Calculated properties

sX-LDA run on C5H7I2N5 (space group Pnma) finished: theoretical lowest direct bandgap = 2.608 eV
DFT (PBEsol) run on tetragonal MnCd2 (space group #123), on the lattice of MnAl2 finished: net spin moment = 0.74 Bohr magnetons per atom
DFT (PBEsol) run on orthorhombic TaCoNiAl5 (space group #25) finished: elastic-constant Debye temperature TD = 492.3 K
DFT (PBEsol) run on Ruddlesden–Popper Sr3V2O7, +1.2% uniaxial strain along [100] (remark: doubtful) finished: volume = 12.1 Å3/atom
r2SCAN meta-GGA run on SrHOCl (space group P63mc) finished: volume = 18.6 Å3/atom
r2SCAN meta-GGA run on Ti5Al2C3 MAX phase, +2% biaxial strain in the (11-20) plane, other dimensions held finished: theoretical bandgap energy = 0.00 eV
rSCAN run on tetragonal Rb2SBr4 (space group #139), +4.5% shear strain between [100] and [001] finished: average electron effective mass = 0.75 m_e
r2SCAN meta-GGA run on tetragonal Zr6CuAuAl4 (space group #139) finished: electronic density of states near the Fermi level (within about 0.4 eV) = 0.677 states/eV per atom, G_VRH = 54.52 GPa, E_VRH = 141.2 GPa, elastic constant C11 = 167.9 GPa, elastic constant C12 = 76.13 GPa, elastic constant C13 = 94.23 GPa
DFT-LDA run on C7H3ClN2O2 (space group P-1), at 3 GPa (remark: doubtful) finished: directionally averaged hole effective mass (harmonic mean) = 2.687 m_e
MACE-MPA-0 (machine-learned potential) run on rhombohedral W4Cr9 (space group #166), -1.6% biaxial strain in the (0001) plane finished: volume = 12.9 Å3/atom
DFT (PBEsol) run on tetragonal VRu4Ge3 (space group #139) finished: heat of formation = -0.30 eV/atom
DFT (PBEsol) run on Ba2ScBiO6 (space group Fm-3m) finished: volume = 14.6 Å3/atom
DFT-LDA run on orthorhombic BiAsTe (space group #62) (remark: doubtful: it includes the strain energy of another functional's geometry) finished: heat of formation = 0.02 eV/atom
WC run on trigonal Hg3SSe2 (space group #156), +2% uniaxial strain along [0001] finished: theoretical bandgap energy = 0.00 eV
r2SCAN meta-GGA run on monoclinic KBrCl6 (space group #12), +1.5% shear strain between [100] and [010] finished: mean nearest-neighbour (NN) spacing = 2.302 Å, min. Cl–1NN distance = 2.016 Å, maximum first-shell bond length around chlorine = 2.401 Å
PET-OMat-S (machine-learned potential) run on monoclinic InSbS2 (space group #12) finished: heat of formation = -0.36 eV/atom
rev-vdW-DF2 run on trigonal Re3S3Se2Te (space group #156) finished: calculated density = 8.886 g/cm3, mean nearest-neighbour (NN) spacing = 2.484 Å, length of lattice vector a = 3.246 Å, lattice constant c = 19.25 Å, Re-site bond length averaged over the 6 nearest neighbours = 2.511 Å
vdW-DF2 run on tetragonal Ti3Cr2C2N3 (space group #107) finished: net spin moment = 0.46 Bohr magnetons per atom
rSCAN run on CrPt6Mn (space group P4/mmm) finished: net spin moment = 0.92 Bohr magnetons per atom
MN15 run on Ga2Al5P4As3 (space group R3m) finished: theoretical bandgap energy = 3.09 eV
DFT (PBEsol) run on Zr2V2B3 (space group C2/m) finished: theoretical bandgap energy = 0.00 eV
HSE06+D3 run on monoclinic C4H10F4GeS2 (space group #14) finished: average electron effective mass = 3.16 m_e
rev-vdW-DF2 run on monoclinic SnPtSSe3 (space group #8) finished: volume = 23.1 Å3/atom
DSH run on tetragonal calcium molybdate (space group #88), at 16 GPa finished: theoretical bandgap energy = 5.87 eV; vs measured: CaMoO4 (I41/a) at ambient pressure: band gap 3.87 eV (powder, optical band gap)
r2SCAN meta-GGA run on C9H7P3 (space group P-1) finished: theoretical bandgap energy = 1.27 eV
HSE06 hybrid DFT run on HgZnO2 (space group R-3m), -1.6% biaxial strain in the (10-10) plane (remark: doubtful: a label or description may not fit the structure that was computed) finished: average electron effective mass = 0.39 m_e
r2SCAN meta-GGA run on monoclinic CuAu2Sn4 (space group #12) finished: volume = 22.5 Å3/atom
HSE06 hybrid DFT run on monoclinic ZnHgSSe (space group #10) finished: theoretical bandgap energy = 0.00 eV
HSE06 hybrid DFT run on CdZn4Se3Te2 (space group Cm), +1.6% biaxial strain in the (001) plane finished: length of lattice vector a = 14.16 Å, lattice parameter b = 4.273 Å, lattice constant c = 10.35 Å, calculated density = 5.352 g/cm3, mean nearest-neighbour (NN) spacing = 2.547 Å, min. Se–1NN distance = 2.496 Å
HISS run on rhombohedral Zn2SnSiO6 (space group #146) finished: average electron effective mass = 0.32 m_e
SevenNet-l3i5 (machine-learned potential) run on Mg2Cd3ZnO6 (space group P2/m), -1.5% uniaxial strain along [010] finished: strain energy = 1.282 meV atom⁻¹, uniaxial normal stress (compression negative) = -2.253 GPa
HSE06 hybrid DFT run on MnNi8Cu2 (space group C2/m) finished: electronic density of states near the Fermi level (within about 0.4 eV) = 0.288 states/eV per atom, spin polarisation in the vicinity of the Fermi level = -24.93 %, largest atomic spin magnetic moment = 3.920 μ_B